Simulation summary

1. TiSiO4 (C2), N substituting for O (site 1 of 2), under +0.5% of biaxial strain in the (110) plane ({100} on the underlying cubic axes), 25% N: BLYP net spin moment of the cell 1 μB, largest spin moment on one atom 0.515 μB
2. SrCuP (P63/mmc): DFT (r2SCAN) density of states within about 0.4 eV of the Fermi level 0.098 states/eV per atom
3. CdZnSeTe (P3m1): DFT-PBEsol lattice constant a 4.282 Å, lattice constant c 7.024 Å
4. ScCdInO4 (R3m), Pb_In defect, sublattice concentration 1/4: DFT (LDA) (remark: doubtful) net spin moment of the cell 0.108 μB, largest spin moment on one atom 0.016 μB
5. TiW3 (C2/m): DFT-PBEsol calculated band gap 0.00 eV
6. zeta′-Au5Sn: DFT-PBEsol lattice constant a 5.060 Å, lattice constant c 14.49 Å; vs experiment: a = 5.092, c = 14.333 Å (diffraction)
7. ordered NbAs0.5P0.5 (Imm2): optB88-vdW (remark: doubtful) density of states within about 0.2 eV of the Fermi level 0.179 states/eV per atom, mean Fermi velocity 3.116 10⁵ m/s
8. ordered SnSi1.5Ge0.5C2 (P3m1), B_C defect (next to 3 Si and 1 Sn), sublattice concentration 1/16: DFT-PBE density of states within about 0.4 eV of the Fermi level 0.066 states/eV per atom
9. LiC (Immm), (100) surface plane, 10.9 Å thick: DFT-PBE surface energy 0.47 J/m2
10. MgZnSiO4 (I212121), Al substituting for Zn, 1 in 4: PBE+D3 (remark: doubtful) net spin moment of the cell 0.325 μB, largest spin moment on one atom 0.049 μB
11. TiMn2Sn (Ama2), (100) surface plane, 4.4 Å thick: PW91 (remark: doubtful: it includes the strain energy of another functional's geometry) surface energy 1.21 J/m2
12. Ta3Ti5Si8 (Pmm2): DFT-PBE formation energy -0.42 eV/atom
13. SrPbRu2O6 (I-42m): RPBE (remark: doubtful: it includes the strain energy of another functional's geometry) energy of mixing from SrRuO3 and PbRuO3 in the I4/mcm structure -0.151 meV/atom
14. YInGa4Al2N8 (Cm): BLYP formation energy -0.84 eV/atom
15. Si3H, sheet: DFT-PBEsol lattice constant a 3.836 Å, height between the outermost atoms 10.07 Å
16. YGa2, (11-20)-oriented film, slab thickness of about 13 Å: DFT-PBE lattice constant a 4.118 Å, lattice constant b 7.302 Å, mean distance to the nearest neighbour 2.713 Å, height between the outermost atoms 11.11 Å
17. full-Heusler NbFe2Al, neutral Nb_Al defect, 32 atoms per supercell: LAK (remark: doubtful: the moment doesn't fit the electron count, so bands are partly filled on this k-mesh) net spin moment of the cell 29.64 μB, largest spin moment on one atom 2.552 μB
18. GaBNP (P-6m2): PBE+D3(BJ) lattice constant a 3.199 Å, density 3.499 g/cm³, mean distance to the nearest neighbour 1.847 Å, mean distance from Ga to its 3 nearest neighbours 1.847 Å
19. 4H-GaSe, two-dimensional structure, number of layers: 2: GLLB-SC mean electron effective mass 0.16 m_e
20. NbWSSe3 (P3m1), Bi_Se defect (site 2 of 3), 16.7% Bi doping: r²SCAN+D3(BJ) (remark: doubtful) density of states within about 0.4 eV of the Fermi level 0.508 states/eV per atom
21. MgNiO2 (R-3m), (11-20) surface plane, 6.0 Å thick: DFT (LDA) largest spin moment on one atom 1.425 μB
22. ordered Mo0.75W0.25O3 (P1): PET-OMat-S (machine-learned potential) bulk modulus 42 GPa
23. GeSb2Te4 (R3m), two-dimensional structure, 1 layer thick: DFT (LDA) calculated smallest direct gap 0.536 eV
24. ordered Hg0.5Cd0.5S (P63mc): DFT-PBEsol (remark: doubtful: the gap is so narrow that the bands may be crossed or inverted) calculated smallest direct gap 0.126 eV